Simulation summary

* Li7Sn2 [Cmmm], neutral Li vacancy (site 1 of 6), 36-atom cell: r2SCAN meta-GGA density of states N(E) averaged over approximately E_F ± 0.4 eV 0.158 states/eV per atom
* Ba2TiTaO6 [P4/mmm, No. 123], neutral barium vacancy defect, 30 atoms per supercell: DFT (PBEsol) density of states N(E) averaged over approximately E_F ± 0.4 eV 0.132 states/eV per atom
* CaF2-type CoSi2, neutral silicon vacancy defect, 24 atoms per supercell: TPSS density of states N(E) averaged over approximately E_F ± 0.4 eV 0.432 states/eV per atom
* BiSb [Pm-3m]: DFT (PBE) (remark: doubtful) density of states N(E) averaged over approximately E_F ± 0.4 eV 0.613 states/eV per atom
* InSnPBr [R3m, No. 160], neutral antisite tin on the phosphorus sublattice, 28 atoms per supercell: r2SCAN meta-GGA density of states N(E) averaged over approximately E_F ± 0.4 eV 0.345 states/eV per atom
* HfNbS4 [P-3m1, No. 164], tantalum on the hafnium site, substituted fraction x = 1/4: DFT (PBEsol) (remark: doubtful) density of states N(E) averaged over approximately E_F ± 0.4 eV 0.418 states/eV per atom
* Ge3Si2C [Cm], Ga substituting for Ge (next to 1 C), 1 in 18: DFT (PBE) density of states N(E) averaged over approximately E_F ± 0.4 eV 0.100 states/eV per atom
* ZrTiS2Se2 [P-3m1, No. 164], phosphorus on the selenium site, 25% P doping: r2SCAN meta-GGA density of states N(E) averaged over approximately E_F ± 0.4 eV 0.246 states/eV per atom
* TiMoS4 [P-6m2], Al substituting for Ti, 1 in 4: PBE+D3(BJ) density of states N(E) averaged over approximately E_F ± 0.4 eV 0.217 states/eV per atom
* CuPt-ordered Ga2AsSb [R3m], neutral Sb vacancy, 28-atom cell: DFT (PBEsol) (remark: doubtful) density of states N(E) averaged over approximately E_F ± 0.4 eV 0.139 states/eV per atom
* AlGa3As4 [Pm-3m], neutral Al-on-Ga antisite, 32-atom cell: DFT (PBE) density of states N(E) averaged over approximately E_F ± 0.4 eV 0.498 states/eV per atom
* Hf4Ni7Ge6 [Im-3m, No. 229]: DFT (PBE) density of states N(E) averaged over approximately E_F ± 0.4 eV 0.745 states/eV per atom
* TiRu2Al [P4/mmm, No. 123]: r2SCAN meta-GGA density of states N(E) averaged over approximately E_F ± 0.4 eV 0.517 states/eV per atom
* θ-CuGa2, neutral antisite copper on the gallium sublattice, 24 atoms per supercell: r2SCAN meta-GGA density of states N(E) averaged over approximately E_F ± 0.4 eV 0.269 states/eV per atom
* HfZr4C2N3 [Cm, No. 8]: DFT (PBEsol) density of states N(E) averaged over approximately E_F ± 0.4 eV 0.243 states/eV per atom
* ordered W0.25Mo0.75N [P-3m1, No. 164], neutral oxygen interstitial defect, 32 atoms per supercell: DFT (PBE) density of states N(E) averaged over approximately E_F ± 0.4 eV 0.396 states/eV per atom
* VMo3N4 [P-3m1, No. 164], neutral nitrogen vacancy defect (next to 6 Mo), 32 atoms per supercell: r2SCAN meta-GGA density of states N(E) averaged over approximately E_F ± 0.4 eV 0.423 states/eV per atom
* CoAl [P4/mmm, No. 123], with -2% equibiaxial strain applied parallel to (001): DFT (PBEsol) density of states N(E) averaged over approximately E_F ± 0.4 eV 0.441 states/eV per atom
* Mg3La3Tl2Ga [P-6, No. 174]: DFT (PBE) density of states N(E) averaged over approximately E_F ± 0.4 eV 0.505 states/eV per atom, polycrystalline shear modulus in the Voigt-Reuss-Hill approximation 31.95 GPa, modulus of elasticity (Hill average) 78.21 GPa, highest Γ-point phonon frequency of the simulation cell 224.2 cm-1, mixing enthalpy with respect to P-62m MgLaTl and P-62m MgLaGa -0.697 meV/atom
* VTaC2 [R-3m], W substituting for Ta, 1 in 7: DFT (PBE) density of states N(E) averaged over approximately E_F ± 0.4 eV 0.452 states/eV per atom
* RuCoAl2 [Fm-3m, No. 225]: DFT (PBE) (remark: doubtful) density of states N(E) averaged over approximately E_F ± 0.4 eV 0.501 states/eV per atom
* CuGaS2 [Pmn21]: DFT (PBE) density of states N(E) averaged over approximately E_F ± 0.4 eV 0.066 states/eV per atom
* Ti2TaNbO8 [Pm, No. 6]: r2SCAN meta-GGA (remark: doubtful) density of states N(E) averaged over approximately E_F ± 0.4 eV 0.447 states/eV per atom
* MoSiC2 [P63mc, No. 186]: DFT (PBEsol) density of states N(E) averaged over approximately E_F ± 0.4 eV 0.452 states/eV per atom
* LaPd5 [P6/mmm, No. 191], neutral palladium vacancy defect (8-fold site), 36 atoms per supercell: r2SCAN+SOC density of states N(E) averaged over approximately E_F ± 0.4 eV 0.651 states/eV per atom
* ordered W0.5Mo0.5Si2 [Cmme, No. 67], neutral silicon vacancy defect (next to 1 Mo, 5 Si and 4 W), 36 atoms per supercell: r2SCAN meta-GGA density of states N(E) averaged over approximately E_F ± 0.4 eV 0.293 states/eV per atom
* ordered Zr0.25Ti0.75N [Pm-3m, No. 221], neutral antisite titanium on the zirconium sublattice, 32 atoms per supercell: LAK density of states N(E) averaged over approximately E_F ± 0.4 eV 0.422 states/eV per atom
* VN [Fm-3m, No. 225]: PBEsol+U density of states N(E) averaged over approximately E_F ± 0.4 eV 0.789 states/eV per atom
* ordered Sn0.25Ge0.75 [Fmm2, No. 42], neutral antisite tin on the germanium sublattice (next to 2 Ge and 2 Sn), 32 atoms per supercell: DFT (PBEsol) density of states N(E) averaged over approximately E_F ± 0.4 eV 0.113 states/eV per atom
* Pt5InPb [P4/mmm, No. 123]: PW91 density of states N(E) averaged over approximately E_F ± 0.4 eV 0.490 states/eV per atom
* Hf2S2SeTe [Pm], Nb substituting for Hf (next to 5 S and 1 Se), 1 in 8: optB88-vdW density of states N(E) averaged over approximately E_F ± 0.4 eV 0.426 states/eV per atom
* Mn3SnN [R-3m, No. 166]: DFT (PBE) density of states N(E) averaged over approximately E_F ± 0.4 eV 0.689 states/eV per atom, maximum site-projected spin moment 2.304 μB; vs lab value: Mn3SnN (Pm-3m): ordered moment 2.5 μB (powder, for Mn, 250 K, neutron diffraction)